formula & space group & method & heat of formation [eV/atom] & experiment \\
\hline
SiCCl2F6 & P21 & r²SCAN+rVV10 & -2.26 & - \\
Zr₂Ga & I4/mcm & r²SCAN & -0.53 & formation enthalpy = -160.2 kJ/mol, or -0.5535 eV/atom (powder, high-temperature direct synthesis calorimetry) \\
NH₄SiBr₃ & R3c & r²SCAN+D4 & -0.53 & - \\
La₂CuRuO₆ & P2₁/m & r²SCAN & -2.40 & - \\
V₃O₇ & C2/m & r²SCAN & -2.47 & V3O7 (C2/c): formation enthalpy = -2327.9 kJ/mol, or -2.4127 eV/atom (298 K) \\
double perovskite Ba2YBiO6 & Fm-3m & r²SCAN & -2.67 & - \\
Mn4PdAu & P4/mmm & r²SCAN & -0.34 & - \\
RbNa(NO₃)₂ & R3m & r²SCAN & -1.00 & - \\